First-principles data

Sr2Pd2FeRuGe4 in C222, #21 by r²SCAN (remark: doubtful) -> highest Γ-point phonon frequency of the simulation cell 240.4 1/cm, largest on-site spin moment 2.867 μB, enthalpy of mixing ΔH_mix from the I-4m2 end members SrPdRuGe2 and SrPdFeGe2 7.099 meV atom⁻¹
SrCoRuGe2 in I-4m2, #119 by PBEsol (remark: without LO-TO splitting) -> highest optical phonon frequency at Γ 305 1/cm
NaCeS2 in R-3m by HSE03 -> volume 25 Å³ per atom
RuRh7 in Fm-3m, #225 by r²SCAN (remark: doubtful) -> electronic density of states near the Fermi level (within about 0.2 eV) 1.243 states/eV per atom
CsKTiF6 in P312, #149 by r²SCAN+D3(BJ) (remark: without LO-TO splitting) -> highest optical phonon frequency at Γ 594 1/cm
CsCl-type rhodium aluminide by MACE-MPA-0 (machine-learned potential) -> formation enthalpy -1.1 eV atom⁻¹ [expt.: formation enthalpy -212.7 kJ/mol (powder, direct synthesis calorimetry)]
Y2TiMoO8 in I-4, #82 by DD-RSH-CAM -> calculated VBM–CBM gap 5.1 eV
Ca2Zn2SeTe3 in Cm by DD-r²SCANH -> calculated minimum direct band gap 2.218 eV
Nb5In3 in Cmmm, #65 by rSCAN -> electronic density of states near the Fermi level (within about 0.2 eV) 0.584 states/eV per atom
hexagonal magnesium diboride, +1.5% shear strain between [1-100] and [11-20] by CHGNet 0.3.0 (machine-learned potential) -> E_strained − E_unstrained 0.398 meV atom⁻¹, stress in shear 0.781 GPa
aluminum nitride (AlN) in Fm-3m, #225, -3% biaxial strain in the (110) plane, other dimensions held by r²SCAN -> calculated minimum direct band gap 7.256 eV [expt.: AlN (F-43m): smallest direct gap 5.93 eV (film, spectroscopic ellipsometry)]
L10 MnPd, +2% uniaxial strain along [001] by HSE06 -> net magnetization 0.0 Bohr magnetons per atom